Simulation summary

Cu$_{3}$InO$_{2}$ (R$\bar{3}$m) | SevenNet-0 (machine-learned potential) (remark: doubtful: it relaxed to a cell whose proportions differ from the given one's by over 8%; without LO-TO splitting) | highest-frequency Γ mode without LO–TO splitting: 571 cm⁻¹
Fe$_{2}$CaGeO$_{6}$ (C2) | PBE+U | volume: 12.4 Å3/atom
PtTiS$_{2}$Se$_{2}$ (C2/m) | rev-vdW-DF2 | volume: 21.1 Å3/atom
In4GaAl2P7 (R3m), -3% uniaxial strain along [0001], other dimensions held | MACE-MPA-0+D3(BJ) (machine-learned potential) | elastic strain energy: 10.03 meV/atom | σ (uniaxial, tension positive): -4.618 GPa
B2 AlPt (Pm$\bar{3}$m), biaxially strained by +0.75% in the (001) plane | PBE | density: 12.46 g cm⁻³ | ⟨d$_{NN}$⟩: 2.679 Å | minimum distance from Pt to its nearest neighbors: 2.679 Å | longest Pt bond length in the first coordination shell: 2.679 Å | ε$_{zz}$ (z normal to the (001) plane): -1.172 %; vs experimental value: unstrained AlPt (P213): density = 12.8 g/cm³ (X-ray)
cubic BN | GW (G0W0 from PBE) | theoretical E$_{g}$ (direct): 10.96 eV; vs experimental value: BN (hexagonal (h-BN), P63/mmc): smallest direct gap = 6.45 eV (film, doped, 300 K, photocurrent excitation spectroscopy)
KNa$_{2}$S$_{3}$ (Amm2) | PBE | volume: 25.8 Å3/atom
Sn$_{2}$GaHgO$_{6}$ (R3) | CHGNet 0.3.0 (machine-learned potential) | volume: 12.7 Å3/atom